First-principles data

At the PBEsol level, SbNbO4 (Cmmm) (at 4 GPa) (remark: doubtful) shows a lowest optical phonon frequency at Γ (imaginary shown as negative) of -181.3 cm^-1. According to PBE, α-cadmium sulfate (Pmn21) has a mean atomic volume of 13.1 Å³/atom. As measured, it has a volume of 12.12 Å³/atom (diffraction). According to PBE, TiNiSi2 (P4/mmm) has a DOS near E_F (about ±0.2 eV) of 0.479 states/eV per atom and a mean Fermi speed of 4.087 10⁵ m/s. At the PBEsol level, Au4Li12SO11 (Amm2) shows a directionally averaged hole effective mass (harmonic mean) of 1.771 m0. According to PBEsol, manganese disulfide (Pnma) ((001) in-plane biaxial strain of +1.6%) has a DOS near E_F (about ±0.4 eV) of 0.453 states/eV per atom, a largest atomic spin magnetic moment of 2.178 μB, a total energy per atom referenced to zero strain of 3.872 meV per atom and a mean biaxial stress (tension positive) of 2.498 GPa. Experiment gives unstrained MnS2 (Pa-3) an ordered moment of 5 μB (for Mn, 4.2 K). At the PBE level, a sheet of RhCoS2Br2 shows a DOS near E_F (about ±0.2 eV) of 0.224 states/eV per atom. According to r2SCAN, SnSi3 (P3m1) (on the lattice of GeSi3) has an elastic constant C33 of 254.7 GPa, an elastic constant C44 of 37.61 GPa, a Poisson's ratio (Voigt–Reuss–Hill average) of 0.331, a longitudinal wave velocity of the polycrystalline aggregate of 6.839 km s⁻¹, a transverse wave speed c_T in a polycrystalline solid of 3.440 km s⁻¹ and a θ_D from the mean sound velocity of 418.4 K. According to MACE-MPA-0 (machine-learned potential), AlGaPSb (Pmm2) (remark: without LO-TO splitting) has a highest optical phonon frequency at Γ of 381 cm^-1. At the PBE level, the Lu-Ag compound LuAg2 (I4/mmm) shows a ρ of 10.45 g cm⁻³, a mean NN distance of 3.009 Å, a length of lattice vector a of 3.680 Å, a cell length c of 9.174 Å and an average Lu-site bond length (10 nearest neighbors) of 3.030 Å. Experiment gives LuAg2 (I4/mmm) a = 3.628, c = 9.113 Å (MoSi2 type). At the r2SCAN level, bct indium shows a DOS near E_F (about ±0.4 eV) of 0.455 states/eV per atom and a max. Γ phonon freq. (computed cell) of 90.47 cm^-1. According to LDA, Cr3P (chromium phosphide) (I-4) ((001) in-plane biaxial strain of +1.5%) (remark: doubtful) has a calculated band gap of 0.00 eV. According to PBEsol, CoPt2Ni (Pmmm) (+3% biaxial strain in the (100) plane) has a length of lattice vector a of 2.620 Å, a b of 3.729 Å, a cell length c of 5.496 Å, a ρ of 15.71 g cm⁻³, a mean NN distance of 2.620 Å and a d_min(Ni–first shell) of 2.620 Å. At the PBEsol level, the Ru-Co-Ni compound RuCo4Ni2 (Cm) shows a mean atomic volume of 10.8 Å³/atom. According to PBE, ordered Ta0.5Nb0.5P (Pmm2) (under +3.6% shear between [001] and [010]) (remark: doubtful) has a mean Fermi speed of 3.328 10⁵ m/s. At the HSE06 level, ordered Al0.25In0.75N (Cm) shows a calculated minimum vertical band gap of 1.554 eV. At the PET-OMat-S (machine-learned potential) level, cubic SrZrO3 (Pm-3m) shows a mean atomic volume of 14.5 Å³/atom. As measured, SrZrO3 (Pnma) has a volume of 13.79 Å³/atom (diffraction). According to r2SCAN0, GeSSe (Pc) has a calculated band gap of 3.66 eV. At the PET-OMat-S (machine-learned potential) level, Zn4Te2SSe (P1) shows a bulk modulus of 51 GPa. According to PBE, K2GeBr6 (P4/mnc) has a ΔE_f of -1.17 eV/atom. According to vdW-DF-cx, LiZnNbO4 (P4122) (+1.6% uniaxial strain along [001], other dimensions held) has an effective mass of electrons of 0.94 m0. According to rev-vdW-DF2, In2B4N3P3 (P3m1) (remark: doubtful: the cells may differ in a second way, such as a distortion that only some of them made, so their differences needn't come from the stated change) has a DOS near E_F (about ±0.4 eV) of 0.273 states/eV per atom. At the PBE+D3(BJ) level, InTlNP (R3m) (at a pressure of 6 GPa) (remark: doubtful) shows a mean Fermi speed of 4.038 10⁵ m/s. According to PBE, cristobalite-like boron phosphate (-1% strain applied along the [110] axis) has a total energy per atom referenced to zero strain of 0.517 meV per atom and an applied uniaxial stress (σ > 0 for tension) of -0.981 GPa. According to optB88-vdW, ordered CoGe0.25Si0.75 (P21) has a DOS near E_F (about ±0.4 eV) of 0.779 states/eV per atom. According to PBEsol+D3(BJ), CdB2I8 (P-3m1) has a calculated minimum vertical band gap of 0.716 eV. According to HSE06@PBE, Na2TaNbO6 (sodium tantalum niobium oxide) (R-3) has a calculated band gap of 4.12 eV. At the r2SCAN level, Mo3SnTe8 (molybdenum tin telluride) (P-6m2) shows a DOS near E_F (about ±0.4 eV) of 0.204 states/eV per atom. At the rev-vdW-DF2 level, Pb4C3Ge (P3m1) shows a DOS near E_F (about ±0.2 eV) of 0.295 states/eV per atom. According to PBEsol, Ag2InScF6 (silver indium scandium fluoride) (Fm-3m) (remark: doubtful: the gap is so narrow that the bands may be inverted) has an effective mass of electrons of 0.19 m0. At the PBE level, MoW3 (Fm-3m) (on the lattice of Nb3Mo) (remark: doubtful) shows a mean Fermi speed of 4.724 10⁵ m/s. At the LDA level, LiFeP (lithium iron phosphide) (P4/nmm) (-3% strain applied along the [001] axis) shows a DOS near E_F (about ±0.2 eV) of 0.504 states/eV per atom, a total energy per atom referenced to zero strain of 4.572 meV per atom and an applied uniaxial stress (σ > 0 for tension) of -3.606 GPa. At the PBEsol level, Au3Ag5 (Pm) shows a ΔE_f of -0.03 eV/atom.